First-principles data

CrRh2VO6 (R3) was studied in r2SCAN+U, where its computed bandgap energy equals 1.2 eV. Within HSE06, HgTeI (P21/c) is found to have a computed bandgap energy of 1.0 eV. Within r2SCAN+U, KMnO2 (I-42d) is found to have a computed bandgap energy of 0.9 eV. CaLa2Sb2 (P4/mbm, no. 127) was studied in r2SCAN, where its computed bandgap energy equals 0.0 eV. ordered Cs2BeTe0.5S1.5 (Pmc21, no. 26) was studied in HSEsol, where its computed bandgap energy equals 3.2 eV. Within HSE06, RbMoReAs2 (Amm2, no. 38) is found to have a computed bandgap energy of 0.5 eV. Within HSEsol, LiAcSiS4 (P31, no. 144) is found to have a computed bandgap energy of 3.6 eV. Hg2GeTe4 (I-4, no. 82) (start: r²SCAN) was studied in GW (G0W0@r2SCAN), where its computed bandgap energy equals 0.8 eV. Experiment gives it a band gap of 0.4 eV (polycrystal, Goldsmid-Sharp estimate from the measured Seebeck maximum). Within HSE06, HfCuPO (P4/nmm, no. 129) is found to have a computed bandgap energy of 0.7 eV. Cr(AsF6)F2 (C2/c, no. 15) was studied in r2SCAN+U+rVV10, where its computed bandgap energy equals 3.7 eV. ordered Rb0.5Li0.5LuTe2 (R-3m, no. 166) was studied in HSE06, where its computed bandgap energy equals 1.9 eV. BeSiF6 (Fm-3m, no. 225) was studied in HSE06, where its computed bandgap energy equals 10.5 eV. Ba2PbWO6 (C2/m, no. 12) was studied in HSE06, where its computed bandgap energy equals 2.9 eV. Within rev-vdW-DF2, Li2Ra2AcN3 (P3m1) is found to have a computed bandgap energy of 0.0 eV. Within HSE06, 2H-WSeS (P63mc, no. 186) is found to have a computed bandgap energy of 1.5 eV. When WSeS (P3m1) is measured, the optical gap is 1.89 eV (film, 1 layer, 4 K, reflectance contrast and photoluminescence). Within HSE06, PdPt3Se4 (Cmmm, no. 65) is found to have a computed bandgap energy of 0.5 eV.